How well do first-principles methods describe KTe3O6F (R-3)?

### Lattice constant a
| source | value | notes |
|---|---|---|
| r²SCAN | 9.461 Å | calculated |
| lab | 9.486 Å | diffraction |

### Lattice constant c
| source | value | notes |
|---|---|---|
| r²SCAN | 14.11 Å | calculated |
| lab | 13.774 Å | diffraction |

### Volume
| source | value | notes |
|---|---|---|
| r²SCAN | 16.59 Å³/atom | calculated |
| r2SCAN+rVV10 | 15.99 Å³/atom | calculated |
| lab | 16.26 Å³/atom | diffraction |